DFT results

Crystal; Symmetry; System; Functional; Remark; Conduction-band effective mass [mₑ]; experiment
ordered Hf0.5Zr0.5Cl4; P2; ε_biax = +3% in the (001) plane, all other strains zero; PBE+D3(BJ); doubtful; 6.67; -
Hf3TiO8; C222; +2% biaxial strain in the (001) plane; GGA-PBE; doubtful; 1.09; -
GaScBN3; P3m1; -; LDA; doubtful; 1.63; -
LiScAs2O7; C2; -; GLLB-SC; -; 0.66; -
ordered Mg2Sn0.5Si0.5O4; F-43m; -2.4% equibiaxial strain in (001); GGA-PBEsol; -; 0.34; -
strontium zirconium lead oxide (Sr2ZrPbO6); Pmm2; external pressure of 6 GPa; SCAN; -; 0.29; -
B3PAs2; Imm2; -; GGA-PBEsol; doubtful; 0.30; -
scandium indium gallium oxide (ScInGa2O6); P-3m1; -; LAK; -; 0.34; -
Li2PbO2; C2/c; -; revPBE; -; 0.58; -
MgSc2N2F2; F-43m; -; r²SCAN; -; 0.52; -
InGa3S4; P3m1; -; LDA; -; 0.17; -
BiTeCl; P6_3mc; ε_[0001] = +1.5%, uniaxial; r²SCAN+SOC; -; 0.47; BiTeCl (P63mc): electron mass = 0.191 m_e (doped, in the basal plane, Shubnikov-de Haas oscillations)
ordered Mg0.875Zn0.125O; Cmmm; ε_[100] = -2.25%, uniaxial; LDA; -; 0.36; -
SrTiGeO5; P2_1/c; +2.4% equibiaxial strain in (001); GGA-PBEsol; -; 1.06; -
Hf2SiN4; Cc; -; GLLB-SC; -; 1.30; -
B6As; R-3m; -; GLLB-SC; doubtful; 0.25; -
magnesium lead cadmium oxide (MgPb3Cd2O6); P4mm; external pressure of 3 GPa; rev-vdW-DF2; doubtful; 2.57; -
copper scandium gallium oxide (Cu2ScGaO4); P-3m1; -; rSCAN; -; 0.48; -
Hf3TiS8; P-4m2; -; GGA-PBE; -; 0.20; -
ordered Hf0.25Zr0.75O2; P-42m; -; GGA-PBEsol; -; 0.78; -
barium strontium cadmium oxide (BaSrCdO3); Imm2; -; GGA-PBE; -; 0.40; -
InSbSe2Te; R3m; -; GGA-PBEsol; doubtful: the gap is so narrow that the bands may be inverted; 0.19; -
ordered PbI0.25Cl1.75; Pm; -; vdW-DF-cx; doubtful; 0.63; -
alpha-TiNBr; -; +0.75% equibiaxial strain in (001); LDA+U; doubtful; 0.41; -